| crystal | symmetry | system | theory | remark | result | expt. |
|---|---|---|---|---|---|---|
| YLuAsBi | R3m | (11-20) surface, 6.3 Å film | DFT-PBEsol | - | density of states N(E) averaged over approximately E$_{F}$ ± 0.2 eV 0.543 states/eV per atom | - |
| zinc-blende cadmium selenide | - | neutral Se vacancy defect, 32-atom cell | DFT-PBE | - | average nearest-neighbor outward relaxation at the defect site -0.131 Å; largest displacement of a host atom 0.766 Å | - |
| LuSi2NbO8 | I-4m2 | - | DFT-PBE | - | unit-cell parameter a 6.688 Å; cell parameter along the c axis 5.972 Å; mass density 5.619 g/cc; average distance from each atom to its closest neighbor 1.727 Å; mean bond length at the Si site for 4-fold coordination 1.642 Å | - |
| InGaS$_{3}$(11$\bar{2}$0) surface | R3c | 12.7 Å film | PBE0@PBE | - | computed smallest valence-to-conduction band gap at the same k-point 3.158 eV | bulk InGaS3 (P61): band gap 2.73 eV (imaging spectroscopic ellipsometry) |
| BaSrZr2O6 | R3m | - | DFT-PBEsol | - | computed energy gap 3.29 eV | - |
| Si$_{4}$Ge$_{3}$C | P$\bar{4}$3m | - | GFN1-xTB (tight binding) | - | density of states N(E) averaged over approximately E$_{F}$ ± 0.4 eV 0.167 states/eV per atom; VRH shear modulus G 46.54 GPa; VRH Young's modulus 120.8 GPa; ΔE$_{mix}$ vs. F$\bar{4}$3m SiGe and F$\bar{4}$3m SiC 138.2 meV per atom; Poisson's ratio ν$_{H}$ in the Hill approximation 0.298; Vickers hardness H$_{V}$ from an empirical formula 7.028 GPa | - |
| β-gallium nitride(110) surface | - | 6.4 Å film | optB86b-vdW | doubtful: it includes the strain energy of another functional's geometry | surface energy γ 2.07 J/m2 | - |
| TaGeSi | P3$_{2}$12 | - | DFT-r2SCAN | doubtful | density of states N(E) averaged over approximately E$_{F}$ ± 0.2 eV 0.339 states/eV per atom | - |
| HfWO$_{4}$ | P2$_{1}$ | - | DFT-PBE | - | VRH shear modulus G 95.17 GPa; VRH Young's modulus 251.8 GPa; Poisson's ratio ν$_{H}$ in the Hill approximation 0.323; longitudinal sound velocity v$_{l}$ (polycrystalline) 5.850 km/s; shear sound speed (polycrystalline) 2.994 km/s; elastic Debye temperature θ$_{D}$ 447.4 K | - |
| ordered MgS$_{0.25}$Se$_{0.5}$Te$_{0.25}$ | Cm | - | rSCAN | - | computed largest energy gap near the Fermi level 2.553 eV; computed energy separation between the highest filled and lowest empty states 2.553 eV | - |
| rock-salt titanium carbide(001) surface | Fm$\bar{3}$m | 8.6 Å film | DFT-r2SCAN | - | surface energy γ 1.82 J/m2 | TiC (Fm-3m): mean surface energy 1.19 J/m² (polycrystal) |
| Pt$_{2}$Ni$_{3}$(001) surface | C2/m | 4.1 Å film | MEAM (force field) | - | surface energy γ 2.01 J/m2 | - |
| 2H-BaCoO3 | P63/mmc | - | LAK | - | density of states N(E) averaged over approximately E$_{F}$ ± 0.4 eV 0.366 states/eV per atom; spin polarization ratio near the Fermi energy -95.66 %; largest single-site spin moment (m$_{max}$) 0.808 μB | ordered moment 0.53 μB (hexagonal, chains of face-sharing CoO6 octahedra, for Co, neutron powder diffraction) |
| niobium disulfide (NbS$_{2}$) | P4$_{2}$/mnm | (101) surface, 8.7 Å film | DFT-PBEsol | - | average distance from each atom to its closest neighbor 2.353 Å; film thickness (nucleus to nucleus) 8.448 Å; separation of the closest pair of atoms 2.288 Å | - |
| ordered W$_{0.5}$Mo$_{0.5}$(010) surface | Cmmm | 4.5 Å film | DFT-PBE | - | WF 4.50 eV | - |
| KNi$_{2}$Se$_{2}$(101) surface | I4/mmm | 3.7 Å film | DFT (LDA) | - | density of states N(E) averaged over approximately E$_{F}$ ± 0.2 eV 0.884 states/eV per atom | - |
| Sn2GeSi | R3m | (11-20) surface, 8.6 Å film, hydrogen-capped | DFT-PBEsol | - | surface formation energy with respect to the bulk and H$_{2}$ molecules 0.367 J/m2 | - |
| Pd$_{6}$Au$_{3}$In$_{2}$Bi | Fmmm | Cd substitutional on Au (next to 4 Bi and 8 Pd), 1 in 6 | SevenNet-l3i5 (machine-learned potential) | - | energy of substitution -0.13 eV | - |
| L12 Cu$_{3}$Au(111) surface | Pm$\bar{3}$m | 8.6 Å film | DFT-r2SCAN | - | average distance from each atom to its closest neighbor 2.587 Å; film thickness (nucleus to nucleus) 6.559 Å; separation of the closest pair of atoms 2.556 Å | - |
| rhombohedral indium monoselenide | - | Sn substitutional on In (site 2 of 2), 1 in 14 | PBE+D3(BJ) | - | unit-cell parameter a 4.052 Å; cell parameter along the c axis 24.92 Å; mean dopant-site bond length (CN = 4) 2.785 Å; ΔV/V (per-atom volumes) 0.751 % | - |
| BiSbSe$_{2}$Te | R3m | 2D slab, 1 layer | PBE+D3(BJ) | - | formation energy per atom -0.17 eV atom⁻¹ | - |
| HfSiO4 | Pmn21 | (100) surface, 6.0 Å film | DFT-PBEsol | doubtful | surface energy γ 0.71 J/m2 | - |
| ordered Cd$_{0.5}$Hg$_{0.5}$Te(110) surface | Pmc2$_{1}$ | 11.9 Å film | DFT-PBEsol | - | electron affinity 4.30 eV | - |
| WReS4 | C2/m | sheet, 2 layers | DFT (LDA) | - | computed energy gap 0.00 eV | - |
| SnGe2Si9 | Cm | - | DFT-r2SCAN | - | volume per atom 21.6 Å³/atom | - |
| ordered W$_{0.25}$Mo$_{0.75}$S$_{1.5}$Se$_{0.5}$ | P3m1 | N substitutional on Se (site 2 of 2), 25% N | PBE+D3(BJ) | doubtful | net magnetic moment of the simulation cell (spin only) 0.283 μB; largest single-site spin moment (m$_{max}$) 0.088 μB | - |
| Hf$_{2}$ZrS$_{2}$Se$_{4}$ | P3m1 | - | DFT (LDA) | doubtful: it includes the strain energy of another functional's geometry | formation energy per atom -1.53 eV atom⁻¹ | - |
| YSc$_{2}$In$_{3}$AlGaN$_{8}$ | Cm | - | PET-OMAD-S (machine-learned potential) | doubtful: the cell and its end members may not have kept one structure | ΔE$_{mix}$ vs. Cm Y$_{3}$In$_{3}$AlGaN$_{8}$ and Cm Sc$_{3}$In$_{3}$AlGaN$_{8}$ 17.99 meV per atom | - |
| ordered CsBr$_{0.5}$Cl$_{0.5}$ | Fm$\bar{3}$m | - | GW (G0W0 from PBE) | - | computed energy gap 7.29 eV | - |
| Fe2PBr | P4mm | sheet, 2 layers | PBE+D3(BJ) | - | cleaving energy 0.56 J/m2 | - |
| CdGa2GeN4 | I-4 | neutral Ga vacancy (site 1 of 2), 32-atom cell | DFT-PBEsol | - | average nearest-neighbor outward relaxation at the defect site 0.339 Å; largest displacement of a host atom 0.340 Å | - |
| MnP-type chromium arsenide(100) surface | - | 11.2 Å film | DFT-PBEsol | doubtful: the cells may differ in a second way, such as a distortion that only some of them made, so their differences needn't come from the stated change | net magnetic moment μ 1.30 Bohr magnetons per atom | - |